PET-OMAD-S (machine-learned potential) gives AlSb a volume of 29.1 Å³ per atom. When AlSb (F-43m) is measured, the volume is 28.86 Å³/atom (diffraction).
PET-OMat-S (machine-learned potential) predicts that WIn2B2 in Imm2, no. 44 has a volume of 16.2 Å³ per atom.
DFT-LDA gives AgInCl4 in C2/m, no. 12 a volume of 23.2 Å³ per atom.
DFT (PBEsol) gives tetragonal ZrO2 (+2.4% isotropic strain within the (001) plane) a volume of 11.5 Å³ per atom. Measurements on unstrained ZrO2 (P42/nmc) find a volume of 11.13 Å³/atom (diffraction).
MACE-MPA-0 (machine-learned potential) predicts that NbSiC2 in R3m has a volume of 12.7 Å³ per atom.
DFT (PBEsol) predicts that Si3Ge2Sn in P3m1, no. 156 has a volume of 23.2 Å³ per atom.
PET-OMat-S (machine-learned potential) predicts that orthorhombic BaBr2 in Pnma, no. 62 has a volume of 35.9 Å³ per atom. As measured, it has a volume of 33.90 Å³/atom (diffraction).
DFT (PBEsol) gives Mn2Fe2CoNi3 in P4mm, no. 99 a volume of 10.4 Å³ per atom.